First-principles data

According to HSE06, BaLaMgRuO6 (F-43m) has a calculated E_g^dir of 2.42 eV.
At the HSE06 level, Bi₂Ge₂S₅ (P3̄m1, #164) shows a calculated E_g^dir of 1.03 eV.
At the HSE06 level, lithium calcium germanate (I4̄2m, #121) shows a calculated E_g^dir of 6.29 eV.
According to HSE06+D3, Ag2MgSnTe4 (I-4) has a calculated E_g^dir of 1.24 eV, a D_calc of 5.67 g/cm³ and a ΔE vs. competing phases of 76 meV per atom.
According to HSE06, ordered Ba₀.₇₅Sr₀.₂₅O (Pm3̄m, #221) has a calculated E_g^dir of 3.46 eV.
At the HSE06+D3 level, InNaS₂ (R3̄m, #166) shows a calculated E_g^dir of 3.13 eV, a bandgap calculated with spin–orbit coupling (SOC) of 2.88 eV, a D_calc of 4.23 g/cm³ and a ΔE vs. competing phases of -87 meV per atom. As measured, InNaS2 (R-3m) has a band gap of 2.3 eV.
According to HSE06, SrGeTeO₆ (P312, #149) has a calculated E_g^dir of 5.32 eV.
According to HSE06, InSbTe₃ (R3m, #160) has a calculated E_g^dir of 1.26 eV and a bandgap calculated with spin–orbit coupling (SOC) of 0.58 eV.
According to HSE06, AuAsO4 (C2/c) has a calculated E_g^dir of 3.79 eV.
At the HSE06 level, MgCd2ZnSe4 (I-4) shows a calculated E_g^dir of 2.19 eV and a bandgap calculated with spin–orbit coupling (SOC) of 2.06 eV.
According to HSE06, CdBi₄Se₇ (P3̄m1, #164) has a calculated E_g^dir of 0.89 eV.
According to r²SCAN, ZnSb2O6 (P42/mnm) has a calculated E_g^dir of 1.60 eV. As measured, it has a band gap of 3.35 eV (powder, UV-vis diffuse reflectance).
At the HSE06 level, AlGa₂N₃ (Imm2, #44) shows a calculated E_g^dir of 3.83 eV. Experimentally, AlGa2N3 (alloy, P63mc) has a band gap of 4.09 eV (film, photoluminescence peak).
According to HSE06, Cd2Sn2AsP3 (C2) has a calculated E_g^dir of 0.97 eV.
According to HSE06, P4Se5 (P21) has a calculated E_g^dir of 2.29 eV.
According to HSEsol, LiGaSn2Se6 (Cc) has a calculated E_g^dir of 2.36 eV, a bandgap calculated with spin–orbit coupling (SOC) of 2.28 eV, a D_calc of 4.49 g/cm³ and a ΔE vs. competing phases of 44 meV per atom.
According to HSE06, chalcopyrite cadmium tin phosphide has a calculated E_g^dir of 1.14 eV. In the lab, CdSnP2 (I-42d) shows a band gap of 1.17 eV (chalcopyrite, direct, lowest interband transition A).
According to HSE06, Mg3WO6 (R-3) has a calculated E_g^dir of 4.91 eV and a bandgap calculated with spin–orbit coupling (SOC) of 4.74 eV.
At the HSE06 level, Bi₄CaO₉ (Cmc2₁, #36) shows a calculated E_g^dir of 1.25 eV, a bandgap calculated with spin–orbit coupling (SOC) of 1.09 eV and a D_calc of 8.32 g/cm³.
According to HSE06, AlTl₃Cl₆ (Cmc2₁, #36) has a calculated E_g^dir of 4.41 eV and a bandgap calculated with spin–orbit coupling (SOC) of 4.14 eV.
At the HSEsol level, Zn4TeSe3 (R3m) shows a calculated E_g^dir of 1.40 eV, a bandgap calculated with spin–orbit coupling (SOC) of 1.10 eV, a D_calc of 5.48 g/cm³ and a ΔE vs. competing phases of 22 meV per atom.
According to r²SCAN, calcium orthostannate (Pbam, #55) has a calculated E_g^dir of 3.51 eV. Experimentally, Ca2SnO4 (Pbam) has a band gap of 5.05 eV.
At the HSE06 level, antifluorite rubidium oxide shows a calculated E_g^dir of 3.37 eV.
At the HSE06 level, carbon diselenide (Cmce, #64) shows a calculated E_g^dir of 2.64 eV.